Within PBEsol, monoclinic NaLiW2O4 in C2/m (under uniaxial strain of +1.5% in the [010] direction) (remark: doubtful) is found to have an E_strained − E_unstrained of 2.454 meV atom⁻¹.

A two-dimensional structure of NaF2 was studied in PBEsol, where its calculated electronic band gap equals 0.00 eV.

trigonal In3PAs2 in P3m1 was studied in PBE, where its bulk elastic modulus equals 52 GPa.

tetragonal ordered Mg0.5Cd0.5Te in P-4m2 was studied in r2SCAN+D3(BJ), where its heat of formation equals -0.78 eV/atom.

Within PET-OMat-S (machine-learned potential), tetragonal NiCuAl in I4mm is found to have an average volume per atom of 12.1 Å^3/atom.

orthorhombic ordered Sn0.5Ge0.5O2 in Cmmm ((001) in-plane biaxial strain of +0.5%) was studied in GW (G0W0 from PBE), where its calculated electronic band gap equals 2.57 eV.

3C-SiC in F-43m (-1% biaxial strain in the (001) plane) was studied in PBE+D3 (remark: without LO-TO splitting), where its ω_max(Γ) equals 798 cm-1. In the lab, unstrained SiC (3C (zinc blende), F-43m) shows a highest zone-centre phonon of 797.5 cm⁻¹ (292 K, FTIR reflectance).

Within WC, trigonal ordered Na0.5Li0.5S in P3m1 ((0001) in-plane biaxial strain of +0.75%) is found to have a CBM effective mass of 0.53 m0.

Within r2SCAN, eta2-AlCu in C2/m (started as C2/m) is found to have an electronic density of states near the Fermi level (within about 0.2 eV) of 0.192 states/eV per atom.

Within HSE06, a two-dimensional structure of ordered MoS0.5Se1.5 (+4% uniaxial strain along the shortest lattice vector) is found to have a calculated min. direct gap of 1.806 eV.

Within HSE06@PBE, monoclinic Ga3Al4PAs6 in Cm (+2% biaxial (100) strain at constant perpendicular cell length) is found to have a calculated min. direct gap of 1.504 eV.

Within PBEsol, hexagonal CdS (cadmium sulphide) in P63mc (in the CdSe lattice) is found to have a calculated min. direct gap of 0.788 eV. Measurements on unstrained CdS (hexagonal, P63mc) find a band gap of 2.42 eV.

cubic ordered Al0.75In0.25P in P-43m (under uniaxial strain of -1% in the [001] direction) was studied in PET-OMAD-S (machine-learned potential), where its average volume per atom equals 21.5 Å^3/atom.

hexagonal In2GaAlSe6 in P-6m2 was studied in LDA (remark: doubtful: it includes the strain energy of another functional's geometry), where its heat of formation equals -0.46 eV/atom.

Within vdW-DF-cx, a two-dimensional structure of MoSSe is found to have a CBM effective mass of 0.55 m0.

Within PBE, rhombohedral GaBP2 in R3m is found to have a calculated electronic band gap of 0.49 eV.

monoclinic TiTaRu2 in P2/m was studied in PBE, where its heat of formation equals -0.17 eV/atom.

Within SevenNet-0 (machine-learned potential), tetragonal Sr2ZrNbO6 in P4/mmm is found to have a bulk elastic modulus of 157 GPa.

Within r2SCAN, monoclinic Ga3AlAs3Sb in Cm (under uniaxial strain of -0.8% in the [001] direction) is found to have an average volume per atom of 24.2 Å^3/atom.

Within PET-OMat-S (machine-learned potential), monoclinic Ta2Nb2Si3Ge in Pm (+1.5% biaxial (001) strain at constant perpendicular cell length) is found to have an E_strained − E_unstrained of 7.104 meV atom⁻¹ and a mean in-plane normal stress in the tension-positive convention of 4.483 GPa.

orthorhombic LiBiTeO6 in Imma ((001) in-plane biaxial strain of +0.5%) was studied in PET-OMat-S+D3(BJ) (machine-learned potential), where its average volume per atom equals 15.9 Å^3/atom.

orthorhombic SiO2 (silicon dioxide) in Pna21 ((001) in-plane biaxial strain of +3%) was studied in PBE+D3(BJ), where its CBM effective mass equals 0.56 m0. Experiment gives SiO2 (amorphous) an electron mass of 0.5 m_e (film, tunnelling effective mass, thermally grown thin oxide, Fowler-Nordheim tunnelling).

Within optB88-vdW, rhombohedral FeAu4 in R-3m is found to have a net magnetization of 0.60 μB/atom. Measurements on FeAu4 (alloy, Fm-3m) find a saturation moment per atom of 0.52 μB (saturation magnetisation at 5 K).

Within rev-vdW-DF2, trigonal Mo3Se4Te2 in P-3m1 is found to have an average volume per atom of 22.0 Å^3/atom.

Within PBE, CrFeB2 in I41md (+2% uniaxial strain along [110]) is found to have an average volume per atom of 8.3 Å^3/atom.

trigonal PbSi5C6 in P3m1 was studied in PBE, where its average volume per atom equals 11.7 Å^3/atom.

Within PBEsol, trigonal NbCrCN in P3m1 ((11-20) in-plane biaxial strain of +3%) is found to have a calculated electronic band gap of 0.00 eV.

tetragonal ordered Cd0.2Zn0.8Se in I-4m2 ((100) in-plane biaxial strain of -1%) was studied in PET-OMAD-S (machine-learned potential), where its average volume per atom equals 23.2 Å^3/atom.

Within vdW-DF, hexagonal Mn2CoPd in P-6m2 (remark: not the ground state) is found to have a net magnetization of 2.29 μB/atom.

Within HSE06@PBE, Si2GeO6 in C222 (-2.4% biaxial strain in the (001) plane, other dimensions held) is found to have a calculated min. direct gap of 6.629 eV.

Within HSE06@PBE, cubic SZO is found to have a calculated electronic band gap of 5.25 eV.

Within PBEsol, rhombohedral Sc2PbZrO6 in R32 is found to have an average volume per atom of 12.7 Å^3/atom.